When PbZn3Se2Te2 in Amm2 (on the lattice of PbCd3Se2Te2) is calculated with AK13, the average ε_∞ is 7.261 and the static refractive index n(0) averaged over directions is 2.695.

When monoclinic MgCdZn2TeSe3 in No. 8 is calculated with r2SCAN+D3(BJ), the average ε_∞ is 6.121 and the static refractive index n(0) averaged over directions is 2.474.

When hexagonal ordered Cs0.5Rb0.5Br in No. 187 ((1+1) SL) is calculated with r2SCAN, the average ε_∞ is 2.445, the static refractive index n(0) averaged over directions is 1.564 and the linear birefringence (e-ray index minus o-ray index) is 0.031.

We ran r2SCAN on monoclinic Fr2Na3I3Cl2 in No. 8 and found that its average ε_∞ is 2.774 and its static refractive index n(0) averaged over directions is 1.665.

When triclinic ZnInAlSe3Te in No. 1 is calculated with PBEsol (remark: doubtful), the average ε_∞ is 8.172 and the static refractive index n(0) averaged over directions is 2.859.

When monoclinic Cu2AgAl3S6 in No. 5 is calculated with PBEsol (remark: doubtful), the average ε_∞ is 6.690 and the static refractive index n(0) averaged over directions is 2.587.

We ran PBEsol on rhombohedral In2Al5As4P3 in No. 160 ((0001)-plane biaxial strain: -0.5%) (remark: doubtful) and found that its average ε_∞ is 9.810 and its static refractive index n(0) averaged over directions is 3.132.

We ran r2SCAN on monoclinic BaSrBi2B2S8 in No. 8 and found that its average ε_∞ is 5.968 and its static refractive index n(0) averaged over directions is 2.443.

When CsCl-type potassium hydride in No. 221 is calculated with r2SCAN+D4, the average ε_∞ is 2.909, the static refractive index n(0) averaged over directions is 1.706 and the linear birefringence (e-ray index minus o-ray index) is 0.000. As measured, KH (Fm-3m) has a refractive index of 1.453 (at 589 nm, 298 K).

We ran PBEsol on tetragonal Al2GeTe in No. 122 (under +0.75% shear between [100] and [001]) (remark: doubtful) and found that its average ε_∞ is 11.87 and its static refractive index n(0) averaged over directions is 3.445.

We ran PBEsol on KNaAsH in P3m1 (remark: doubtful) and found that its average ε_∞ is 5.630 and its static refractive index n(0) averaged over directions is 2.373.

We ran r2SCAN on monoclinic Ba2BiBr in No. 12 (remark: doubtful) and found that its average ε_∞ is 6.383 and its static refractive index n(0) averaged over directions is 2.526.

When monoclinic Na2CuAg3Cl6 in No. 5 ((100)-plane biaxial strain: -2.4%) is calculated with PBEsol (remark: doubtful), the average ε_∞ is 3.583 and the static refractive index n(0) averaged over directions is 1.893.

We ran AK13 on Ruddlesden–Popper Sr3Ti2O7 ((001)-plane biaxial strain: +1.6%, cell clamped out of plane) and found that its average ε_∞ is 4.852, its static refractive index n(0) averaged over directions is 2.203 and its linear birefringence (e-ray index minus o-ray index) is -0.046. In the lab, unstrained Sr3Ti2O7 (I4/mmm) shows an electronic permittivity of 4.7 (powder, infrared reflectivity fit).

We ran r2SCAN+D4 on orthorhombic BaGa2Se4 in No. 66 and found that its average ε_∞ is 5.364 and its static refractive index n(0) averaged over directions is 2.316.

When orthorhombic BeZnTe2 in No. 31 (-2.4% axial strain in the [001] direction) is calculated with r2SCAN+D3(BJ)-ATM, the average ε_∞ is 7.377 and the static refractive index n(0) averaged over directions is 2.716.

We ran PBEsol on tetragonal CuAl2AsS2 in No. 119 (remark: doubtful) and found that its average ε_∞ is 7.710 and its static refractive index n(0) averaged over directions is 2.777.

When tetragonal K5RbOTe2 in No. 107 is calculated with r2SCAN+D3(BJ)-ATM, the average ε_∞ is 3.827 and the static refractive index n(0) averaged over directions is 1.956.

We ran r2SCAN+D3(BJ)-ATM on trigonal ZnCd2S3 in No. 164 (remark: doubtful) and found that its average ε_∞ is 8.068 and its static refractive index n(0) averaged over directions is 2.840.

We ran PBEsol on cubic Hf3TiRh4P4 in No. 215 (remark: doubtful) and found that its average ε_∞ is 16.35 and its static refractive index n(0) averaged over directions is 4.044.

When tetragonal LuScNb2O8 in No. 119 is calculated with PBEsol, the average ε_∞ is 4.499, the static refractive index n(0) averaged over directions is 2.121 and the linear birefringence (e-ray index minus o-ray index) is 0.138.

We ran PBEsol on tetragonal Na2Bi2O2SSe in No. 99 (+1.5% axial strain in the [001] direction) and found that its average ε_∞ is 8.266, its static refractive index n(0) averaged over directions is 2.875 and its lowest ω_opt(Γ) (< 0 if imaginary) is 13.69 1/cm.

When HgCd3S4 in R3m is calculated with r2SCAN (remark: doubtful), the average ε_∞ is 6.414 and the static refractive index n(0) averaged over directions is 2.533.

When TiSiO4 in I41/a is calculated with PBEsol+U, the average ε_∞ is 5.910, the static refractive index n(0) averaged over directions is 2.431 and the linear birefringence (e-ray index minus o-ray index) is -0.028.

We ran PBEsol on tetragonal ordered In0.5Al0.5P in No. 115 ((100)-plane biaxial strain: +3%, cell clamped out of plane) (remark: doubtful) and found that its average ε_∞ is 10.00 and its static refractive index n(0) averaged over directions is 3.162. In the lab, In0.5Al0.5P (alloy, F-43m) shows a refractive index of 2.9251 (film, at 1735.21 nm, spectroscopic ellipsometry at 1.735 µm).

When tetragonal LuScV2O8 in No. 82 is calculated with r2SCAN+D3(BJ)-ATM, the average ε_∞ is 5.213, the static refractive index n(0) averaged over directions is 2.283 and the linear birefringence (e-ray index minus o-ray index) is -0.139.

When tetragonal Ba2HfS4 in No. 139 ((001)-plane biaxial strain: -2.25%) is calculated with HLE16 (remark: doubtful), the average ε_∞ is 5.896 and the static refractive index n(0) averaged over directions is 2.428.

When monoclinic Cu2InAlO4 in No. 10 is calculated with PBEsol (remark: doubtful), the average ε_∞ is 5.496 and the static refractive index n(0) averaged over directions is 2.344.

When orthorhombic MgZn3STeSe2 in No. 25 is calculated with r2SCAN, the average ε_∞ is 5.958 and the static refractive index n(0) averaged over directions is 2.441.

We ran PBEsol on monoclinic sodium tetrafluoroaurate in No. 12 and found that its average ε_∞ is 2.351 and its static refractive index n(0) averaged over directions is 1.533.

When monoclinic K2Li2ZrSe4 in No. 12 is calculated with PBEsol (remark: doubtful), the average ε_∞ is 6.687 and the static refractive index n(0) averaged over directions is 2.586.

We ran LDA on cubic NaYOsH6 in No. 216 (at 8 GPa) and found that its average ε_∞ is 5.614, its static refractive index n(0) averaged over directions is 2.369 and its linear birefringence (e-ray index minus o-ray index) is 0.000.